Computed values

When AgAlTe2 in I-42d (+1.5% biaxial strain in the (100) plane) is calculated with r2SCAN-L, the calculated min. direct gap is 1.488 eV. When unstrained AgAlTe2 (chalcopyrite, I-42d) is measured, the band gap is 2.27 eV (direct).

When N in Immm is calculated with DD-r2SCANH, the calculated min. direct gap is 14.92 eV. Experiment gives N2 (Pa-3) an optical gap of 8.5 eV (film, 6 K, VUV absorption).

We ran DFT (LDA) on beta-Si3N4 in P63/m (-0.8% uniaxial strain along [0001]) and found that its calculated min. direct gap is 4.438 eV. Experiment gives unstrained Si3N4 (c (cubic), Fd-3m) a band gap of 4.8 eV.

When CN in Pnnm (4 GPa) is calculated with DFT-r2SCAN, the calculated min. direct gap is 5.026 eV.

When wolframite-type ScTaO4 in P2/c (+2.4% uniaxial strain along [010]) is calculated with evGW0@r2SCAN, the calculated min. direct gap is 6.349 eV.

We ran DFT-HSE06 on KPH in P1 and found that its calculated min. direct gap is 2.863 eV, its arithmetic mean of the Voigt and Reuss shear moduli is 5.14 GPa, its Hill-averaged Young's modulus is 13.49 GPa, its Voigt-Reuss-Hill Poisson ratio ν_VRH is 0.313, its isotropic aggregate VP is 3.529 km s⁻¹ and its transverse wave speed cT in a polycrystalline solid is 1.841 km s⁻¹.

We ran GLLB-SC on SnSi7 in I-42m and found that its calculated min. direct gap is 0.997 eV.

We ran DFT-HSE06 on CdBi2O6 in P-31m and found that its calculated min. direct gap is 1.515 eV.

We ran HSE12 on K2HgSiSe4 in I-42m (using the K2HgGeSe4 cell parameters) and found that its calculated min. direct gap is 3.143 eV and its directional harmonic mean hole mass ⟨1/mh*⟩⁻¹ is 1.150 m0.

We ran PBEsol+D3(BJ) on La2GeBr2 in P-3m1 (remark: doubtful: the gap is so narrow that the bands may be crossed or inverted) and found that its calculated min. direct gap is 0.221 eV.

We ran DFT-r2SCAN on dolomite-type MgCdC2O6 (uniaxially strained by -1.5% along [11-20]) and found that its calculated min. direct gap is 5.261 eV.

We ran rev-vdW-DF2 on the mercury gallium bromide HgGaBr4 in P-1 and found that its calculated min. direct gap is 2.282 eV.

When the palladium thallium fluoride PdTl2F6 in P-3m1 is calculated with DFT-PBEsol, the calculated min. direct gap is 1.658 eV.

When SrTiP2O8 in P-3m1 is calculated with DFT-HSE06, the calculated min. direct gap is 4.096 eV.

When BaZrSn2O6 in P4mm is calculated with r2SCANh, the calculated min. direct gap is 4.167 eV.

We ran PBEsol+D3 on CsRb3P2Cl10 in Pmm2 and found that its calculated min. direct gap is 3.068 eV.

When 2H-WTe2 in P6_3/mmc (uniaxial strain ∥ [11-20]: +1.5%, transverse dimensions constant) is calculated with r2SCAN+rVV10, the calculated min. direct gap is 0.987 eV.

We ran DFT-HSE06 on the sodium lithium scandium sulfide NaLiSc2S4 in P3m1 (8 GPa) and found that its calculated min. direct gap is 3.356 eV.

We ran evGW0@r2SCAN on CaCdC2O6 in R-3 (using the CaMgC2O6 cell parameters) and found that its calculated min. direct gap is 8.312 eV.

When ordered In0.6Ga0.4As in C2 (using the In3Ga2P5 cell parameters) is calculated with DFT-HSE06, the calculated min. direct gap is 1.440 eV.

When the cadmium mercury zinc sulfide CdHgZnS3 in P3m1 is calculated with DFT-HSE06, the calculated min. direct gap is 1.281 eV.

We ran GW (G0W0 from PBE) on cubic SrHfO3 in Pm-3m (relaxed from Pm-3m) and found that its calculated min. direct gap is 5.867 eV. In the lab, SrHfO3 (Pnma) shows a band gap of 6.1 eV (film, spectroscopic ellipsometry).

When C18H12N6NiS4 in P-1 (at 2 GPa) is calculated with HISS, the calculated min. direct gap is 2.337 eV.

When Mg2HgS2Te in Imm2 (using the Cd2HgS2Te cell parameters) is calculated with vdW-DF, the calculated min. direct gap is 1.140 eV.